* Sn3PbS2Se2, sheet: r²SCAN (remark: doubtful) electron affinity 2.82 eV
* hexagonal yttrium indium gallium oxide (Y2InGaO6) [#187]: MACE-MPA-0 (machine-learned potential) V/N 13.7 Å³ per atom
* orthorhombic scandium tantalate [#65]: PBEsol computed direct gap E_g,dir 2.543 eV
* tetragonal PbRuO2S [#123]: WC (remark: doubtful) max. atomic spin moment m_s 0.166 μ_B
* trigonal TiReS3Se [#156], under 1.5 GPa pressure: PBE+D3(BJ) V/N 17.9 Å³ per atom
* rhombohedral sodium lithium niobium oxide (NaLiNb2O6) [#146]: PBE0@PBE computed direct gap E_g,dir 5.793 eV
* trigonal MgCd5Se3Te3 [#156]: HSEsol computed VBM–CBM gap 1.16 eV
* orthorhombic zinc chromium telluride (ZnCrTe2) [#47]: PBE (remark: not the ground state) net spin moment 0.00 Bohr magnetons per atom
* Pb2NbRuO6 [P4/mmm], -0.75% biaxial strain in the (001) plane: PBE computed VBM–CBM gap 0.00 eV
* monoclinic yttrium tantalum niobium oxide (Y2TaNbO8) [#5]: PBEsol hole eff. mass (directional harmonic avg.) 1.808 m0
* tetragonal PZT 50/50 [#123]: PBE mass density 7.953 g/cm^3, mean distance to the closest neighbouring atom 2.173 Å, lattice parameter along the a axis 5.747 Å, c-axis length 4.106 Å, Pb-site bond length averaged over the 12 nearest neighbours 2.884 Å
* hexagonal tungsten molybdenum selenide (WMoSe4) [#187], biaxial ε_∥ = +1.5%, (0001) plane: GW (G₀W₀@PBE) (remark: doubtful) computed VBM–CBM gap 1.05 eV [experiment: Mo0.5W0.5Se2 (monolayer, P63/mmc): optical gap = 1.65 eV (monolayer, 12 K, photoluminescence)]